According to WC, In5GaP2As4 (P4mm, #99) (at a pressure of 1.5 GPa) has a density of states N(E) averaged over approximately E_F ± 0.4 eV of 0.477 states/eV per atom. At the GGA-PBEsol level, AgBi2F8 (C2/m, #12) (at a pressure of 5 GPa) shows a density of states N(E) averaged over approximately E_F ± 0.4 eV of 0.425 states/eV per atom. At the r²SCAN level, Ba6Re2N6O (R-3, #148) (+1.6% (0001) biaxial strain) shows a density of states N(E) averaged over approximately E_F ± 0.4 eV of 0.491 states/eV per atom, a DOS spin polarization near E_F of -12.67 % and a largest local spin magnetic moment μ_spin of 0.036 μB. At the r²SCAN+rVV10 level, ZrMoSe2Te2 (P-3m1, #164) (in the HfZrSe2Te2 lattice) shows a density of states N(E) averaged over approximately E_F ± 0.4 eV of 0.639 states/eV per atom. According to r²SCAN, AlB2Sb3 (P63mc) has a density of states N(E) averaged over approximately E_F ± 0.4 eV of 0.126 states/eV per atom. At the DFT-LDA level, Sn2Cu5S7 (C2) shows a density of states N(E) averaged over approximately E_F ± 0.4 eV of 0.367 states/eV per atom. At the r²SCAN+D3(BJ) level, ZrSn3Se8 (Cm, #8) (in the ZrSn3S8 lattice) shows a density of states N(E) averaged over approximately E_F ± 0.4 eV of 0.207 states/eV per atom. At the HSE level, ZnGd3O (R-3m) shows a density of states N(E) averaged over approximately E_F ± 0.4 eV of 0.523 states/eV per atom and a largest local spin magnetic moment μ_spin of 7.099 μB. At the r²SCAN level, ordered FeAl1.5Ga0.5 (Fd-3m, #227) (in the Fe2Al3Si lattice) shows a density of states N(E) averaged over approximately E_F ± 0.4 eV of 0.588 states/eV per atom. In experiments on unstrained UAu2 (P6/mmm), the ordered moment is 1 μB (for U, 2 K, magnetometry and neutron diffraction). At the r²SCAN-L level, UAu2 (Cmmm, #65) (+3% (001) biaxial strain) (remark: doubtful: the cells may be in different spin or electronic states, so their differences needn't come from the stated change) shows a density of states N(E) averaged over approximately E_F ± 0.4 eV of 1.199 states/eV per atom and a largest local spin magnetic moment μ_spin of 2.917 μB. At the r²SCAN level, W5Ge3 (I4/mcm, #140) (-2% (001) biaxial strain) shows a density of states N(E) averaged over approximately E_F ± 0.4 eV of 0.603 states/eV per atom, an energy relative to the unstrained structure of 18.75 meV per atom and a mean biaxial stress (tension positive) of -9.534 GPa. According to GGA-PBEsol, Fe5Zn2Si (Cmmm) (remark: not the ground state) has a density of states N(E) averaged over approximately E_F ± 0.4 eV of 0.950 states/eV per atom, a DOS spin polarization near E_F of -13.09 % and a largest local spin magnetic moment μ_spin of 2.080 μB. At the HSE12 level, NbMn2Ga (Fm-3m, #225) (ferromagnetic) shows a density of states N(E) averaged over approximately E_F ± 0.4 eV of 0.281 states/eV per atom, a DOS spin polarization near E_F of -31.50 % and a largest local spin magnetic moment μ_spin of 4.128 μB. According to rev-vdW-DF2, Mg4Ta2Ni3Pd3 (P4/mmm, #123) (in the Mg4Ta2Pd3Pt3 lattice) has a density of states N(E) averaged over approximately E_F ± 0.4 eV of 0.607 states/eV per atom. According to r²SCAN, MnFe5CoGe (Pm, #6) has a density of states N(E) averaged over approximately E_F ± 0.4 eV of 0.517 states/eV per atom, a DOS spin polarization near E_F of -21.98 % and a largest local spin magnetic moment μ_spin of 3.258 μB. According to BEEF-vdW, Zr4Pt2NiPd (P1) has a density of states N(E) averaged over approximately E_F ± 0.4 eV of 0.851 states/eV per atom.